Q: What does PBEsol give for ordered In₀.₁₂₅Ga₀.₆₂₅Al₀.₂₅P₀.₂₅As₀.₇₅ (Fmm2, no. 42) (-1.5% biaxial strain parallel to (001))?
A: The electron effective mass is 0.07 m_e.

Q: What does HSE12s give for L12 Pt₃Sn?
A: The calculated band gap is 0.00 eV.

Q: What does HSE06+D3(BJ) give for C₁₀H₄Br₂N₄S₄ (P2₁/c, no. 14) (at p = 2 GPa) (remark: without LO-TO splitting)?
A: The highest zone-center phonon is 3275 cm-1.

Task: estimate the PBEsol result for IrCu₆ (R3̄m, no. 166) (+0.5% [0001] uniaxial strain).
Answer: volume 11.9 Å³/atom

Q: What does PBEsol give for ordered Sn₀.₁₂₅Si₀.₈₇₅ (P4̄m2, no. 115) (remark: without LO-TO splitting)?
A: The highest zone-center phonon is 485 cm-1.

Task: estimate the PBEsol+D3(BJ) result for KLiTlP (R3m, no. 160) (remark: without LO-TO splitting).
Answer: highest zone-center phonon 464 cm-1

Task: estimate the PBEsol result for Ir₂AgZn₅ (I4/mmm, no. 139) (constrained to the Ir₂CuZn₅ lattice).
Answer: density of states within about 0.2 eV of the Fermi level 0.336 states/eV per atom

Q: What does r2SCAN+D3(BJ) give for Zr3S2Te2Se2 (P1) (P1 order with 40% unlike pairs)?
A: The density is 5.138 g/cm³, the mean distance to the nearest neighbour is 2.650 Å, the lattice constant a is 6.608 Å, the lattice constant b is 7.466 Å and the lattice constant c is 9.970 Å.

Task: estimate the r2SCAN+SOC result for LiYRhSb (F4̄3m, no. 216).
Answer: hole mass (harmonic mean over directions) 0.263 m_e

Task: estimate the r²SCAN result for ZnInGeAs₃ (Cm, no. 8) (-1.5% biaxial strain parallel to (001)).
Answer: lattice constant a 13.39 Å, lattice constant b 4.040 Å, lattice constant c 5.888 Å, density 5.501 g/cm³, mean distance to the nearest neighbour 2.451 Å and shortest distance from In to its first shell of neighbours 2.608 Å

Task: estimate the PET-OMAD-S (machine-learned potential) result for Ir₃Sn₄ (C2/m, no. 12) (-1.2% [100] uniaxial strain).
Answer: volume 19.7 Å³/atom

Task: estimate the SevenNet-l3i5 (machine-learned potential) result for Co₃Fe (Pmmn, no. 59) (remark: without LO-TO splitting).
Answer: highest zone-center phonon 291 cm-1

Task: estimate the WC result for Ba2HgAs2 (Cmc21) (remark: doubtful: it includes the strain energy of another functional's geometry).
Answer: formation energy -0.92 eV/atom

Task: estimate the SCAN result for W₅Ta (P4/mmm, no. 123) (+2% biaxial strain parallel to (001)).
Answer: density of states within about 0.2 eV of the Fermi level 0.369 states/eV per atom, energy relative to the unstrained cell 21.04 meV/atom and mean in-plane stress, positive in tension 10.80 GPa

Task: estimate the LDA result for HfCuSiAs (P4/nmm, no. 129).
Answer: formation energy -0.62 eV/atom

Q: What does r2SCAN+D4 give for carbon dioxide (CO₂) (P4₂/mnm, no. 136)?
A: The formation energy is -1.35 eV/atom.

Q: What does SevenNet-l3i5 (machine-learned potential) give for NbAu₆Ag (C2/m, no. 12)?
A: The lowest optical phonon at the zone centre (negative if imaginary) is 45.51 cm⁻¹.

Task: estimate the PBEsol+DMFT result for Cr₅Ir (P4/mmm, no. 123) (at p = 2 GPa).
Answer: largest lasting moment of a d shell in the paramagnet 0.402 μB, largest instantaneous moment of a d shell 2.015 μB and mass enhancement of the quasiparticles 1.301

Task: estimate the AM05 result for AuCu (Pm3̄m, no. 221) (-2.4% biaxial strain parallel to (001)).
Answer: volume 14.3 Å³/atom
As measured, unstrained AuCu (P4/mmm) has a volume of 14.39 Å³/atom (diffraction).

Q: What does r²SCAN give for Co₄Cu₅Ni (P2/m, no. 10)?
A: The volume is 11.2 Å³/atom.

Q: What does SevenNet-0 (machine-learned potential) give for NiPtIr₆ (P4/nmm, no. 129)?
A: The bulk modulus is 307 GPa.

Task: estimate the WC result for K3BBi2 (C2/c).
Answer: hole mass (harmonic mean over directions) 0.565 m_e

Task: estimate the PBEsol result for LaScNb₂Si₂ (Ima2, no. 46) (remark: doubtful: it relaxed to a cell whose proportions differ from the given one's by over 8%).
Answer: volume 20.2 Å³/atom

Q: What does PBEsol give for SrCa₂In₂As₄ (P1̄, no. 2) (P1̄ atomic arrangement)?
A: The formation energy is -0.78 eV/atom.

Task: estimate the LAK result for Ti₃Co₃GeSi₂ (P6̄, no. 174) (remark: doubtful: it includes the strain energy of another functional's geometry).
Answer: formation energy -0.53 eV/atom

Q: What does r²SCAN give for Pb₂CdH₆ (I4/mmm, no. 139)?
A: The volume is 12.7 Å³/atom.

Task: estimate the PET-MAD-S 1.6 (machine-learned potential) result for β-UCdO₄ (+0.8% [001] uniaxial strain).
Answer: energy relative to the unstrained cell 0.701 meV/atom and uniaxial stress, positive in tension 2.021 GPa

Q: What does SG4 give for BeZn₃Se₂Te₂ (Pmm2, no. 25)?
A: The formation energy is -0.46 eV/atom.

Q: What does PBEsol give for SrCaFeN₂ (C2/m, no. 12) (remark: not the ground state)?
A: The density is 4.241 g/cm³, the mean distance to the nearest neighbour is 2.059 Å, the lattice constant a is 11.37 Å, the lattice constant b is 4.973 Å, the lattice constant c is 7.208 Å and the β of the conventional cell is 125.6 °.

Q: What does r²SCAN give for MgV3N (Pm-3m)?
A: The density is 4.955 g/cm³, the mean distance to the nearest neighbour is 2.166 Å, the lattice constant a is 4.001 Å and the mean distance from the V site to its 2 nearest neighbours is 2.001 Å.

Q: What does PBEsol give for PbMn2STe2 (Imm2) (remark: not the ground state)?
A: The volume is 30.8 Å³/atom.

Q: What does PBEsol give for YGaCO (R-3m) (on the lattice of YAlCO)?
A: The bulk modulus is 170 GPa.